Simulation summary

plumboselite (Pb₃SeO₅), two-dimensional structure, 1 ML by r2SCAN+rVV10 -> energy of cleavage 0.64 J/m²
Ga₅IrTi (P4/mmm) by r2SCAN -> D(E) averaged from about 0.4 eV below to about 0.4 eV above EF 0.425 states/eV per atom
CoNi4Cu3 (P3m1) by PBEsol -> a-axis lattice constant 2.465 Å, lattice constant c 16.31 Å
Nb₂SnBaO₈ (C2/m) by PBEsol (remark: without LO-TO splitting) -> top zone-centre optical mode 892 cm^-1
InGa3SbAs3 (Pmm2) by r2SCAN -> calculated energy band gap 0.21 eV
KICl2 (C2/c), (001) surface, 13.0 Å film by r2SCAN -> VBM depth below vacuum 6.68 eV
Mo₆V (C2/m) by r2SCAN -> D(E) averaged from about 0.4 eV below to about 0.4 eV above EF 0.544 states/eV per atom
Ti₂HfMg₃N₆ (C2/m) by PET-OMAD-S+D3(BJ) (machine-learned potential) -> G_VRH 157.8 GPa, aggregate Young's modulus Y (VRH) 379.3 GPa, Voigt-Reuss-Hill Poisson ratio ν_VRH 0.202, longitudinal acoustic velocity (polycrystalline average) 8.374 km/s, transverse sound velocity vt of the polycrystalline aggregate 5.118 km/s, ΘD (elastic) 783.4 K
InCuRhNb (F-43m), (110) surface plane, 4.4-Å-thick slab by r2SCAN -> E_vac − EF 4.31 eV
Cd2Mn3O8 (C2/m) by HSE06 (remark: not the ground state) -> calculated energy band gap 3.16 eV
β-iron monoboride (Pnma) by PET-OMat-S (machine-learned potential) -> volume 8.0 Å³/atom [experimental value: volume = 8.23 Å³/atom (300 K, diffraction)]
Ni5Cu6 (C2/m), (001) surface, 10.7 Å film by r2SCAN -> surface formation energy 2.29 J/m²